DFT results

Ti3HfCN3 (P4/mmm) by mBEEF → calculated band gap 0.00 eV
C4Sn2TaTi (#156) by r²SCAN → lowest optical phonon at the zone centre (negative if imaginary) 54.88 cm⁻¹
Ge7Si (#115), 2 GPa by HSE → volume 22.0 Å³ per atom
LaYSeTe (R3m) by GGA-PBEsol → formation energy -1.73 eV per atom
CsHSn (#40), strained +0.75% in shear between [010] and [100] by HSE (remark: without LO-TO splitting) → highest zone-center phonon 1571 cm⁻¹
MgCdHg2Te4 (I-42m) by PET-OMAD-S (machine-learned potential) → bulk modulus 37 GPa
Ga2STe (#164) by PET-OMat-S+D3(BJ) (machine-learned potential) (remark: without LO-TO splitting) → highest zone-center phonon 301 cm⁻¹
CuNbNi6 (#65), biaxial ε_∥ = -1%, (001) plane by r²SCAN → density of states within about 0.2 eV of the Fermi level 0.997 states/eV per atom, energy relative to the unstrained cell 2.436 meV/atom, mean in-plane stress, positive in tension -3.619 GPa
As2BeMgP2Pb2 (#1) by TPSS → volume 25.3 Å³ per atom
As3Be3H3Mg2Zn (#146) by HSE (remark: doubtful: the cell and its end members may not have kept one structure) → energy of mixing from MgBeAsH and ZnBeAsH in the P3m1 structure 1.592 meV/atom
GeO6SiSr2 (#4) by r²SCAN → bulk modulus 62 GPa
PdV (#10) by GGA-PBEsol → shear modulus (Hill average) 108.2 GPa, Young's modulus (Hill average) 279.4 GPa, Poisson's ratio (Hill average) 0.291, longitudinal speed of sound in a polycrystal 6.184 km/s, transverse speed of sound in a polycrystal 3.358 km/s, elastic Debye temperature 467.1 K
Cu2CdSiSeSTe2 (P1) by DFT-LDA → volume 23.2 Å³ per atom
Au2InZr (#47) by vdW-DF3-opt1 → volume 19.5 Å³ per atom; vs measured: Au2InZr (Fm-3m): volume 19.05 Å³/atom (diffraction)
Cu2HfZn (#123) by HSE (remark: doubtful) → mean Fermi velocity 4.601 10⁵ m/s
Mn2FeZn (P4/mmm) by GGA-PBEsol → longitudinal speed of sound in a polycrystal 5.878 km/s, transverse speed of sound in a polycrystal 2.995 km/s, elastic Debye temperature 441.6 K
Se4Sr (#65) by MACE-MPA-0 (machine-learned potential) → volume 30.9 Å³ per atom
CNbSnTi (#164), with the lattice vectors of TiNbGaC by r²SCAN → calculated band gap 0.00 eV
AgBaLaS3 (#63), -3% uniaxial strain parallel to [001] by vdW-DF-C09 → energy relative to the unstrained cell 6.019 meV/atom, uniaxial stress, positive in tension -2.598 GPa
CHf2In (#166) by r2SCAN+rVV10 → volume 17.4 Å³ per atom
Cu3InO6Y2 (#12) by GGA-PBEsol → transverse speed of sound in a polycrystal 2.457 km/s, elastic Debye temperature 337.6 K
Au2Cs2HfSSe3 (#1), with the lattice vectors of Cs2Ag2HfSe3S by ωB97X → calculated band gap 6.09 eV
AlAu2Zr (#123), with the lattice vectors of Au2AgAl by MS1 → calculated band gap 0.00 eV
Br4CaK2 (#12) by GGA-PBEsol → static dielectric constant 6.9
Ca2CdI6 (P-31m) by PET-OMat-S+D3(BJ) (machine-learned potential) → shear modulus (Hill average) 7.76 GPa, Young's modulus (Hill average) 19.85 GPa, elastic constant C11 33.19 GPa, elastic constant C12 11.02 GPa, elastic constant C13 7.84 GPa, elastic constant C33 19.82 GPa
Y2Ni2Te (P-6m2) by HSE → density of states within about 0.2 eV of the Fermi level 0.722 states/eV per atom
rocksaline MgMoN2, +2% uniaxial strain parallel to [0001] by r²SCAN (remark: without LO-TO splitting) → highest zone-center phonon 777 cm⁻¹
Cd2HgSTe3Zn (#38) by Stillinger-Weber (force field) → shear modulus (Hill average) 20.48 GPa, Young's modulus (Hill average) 54.08 GPa, highest zone-centre vibration of the computed cell 377.0 cm⁻¹, energy of mixing from Cd3ZnSTe3 and Hg3ZnSTe3 in the Amm2 structure -3.894 meV/atom, Poisson's ratio (Hill average) 0.321, longitudinal speed of sound in a polycrystal 3.507 km/s
Ag5Cu (#164) by EAM (force field) (remark: without LO-TO splitting) → highest zone-center phonon 200 cm⁻¹
BaIn3Mg (#107) by PET-OMAD-S (machine-learned potential) → volume 28.7 Å³ per atom
BaCa2SrTaNbO9 (P3m1) by GGA-PBEsol → formation energy -2.94 eV per atom
AgBrCl (#10) by HSE06+D3(BJ) → density of states within about 0.4 eV of the Fermi level 0.519 states/eV per atom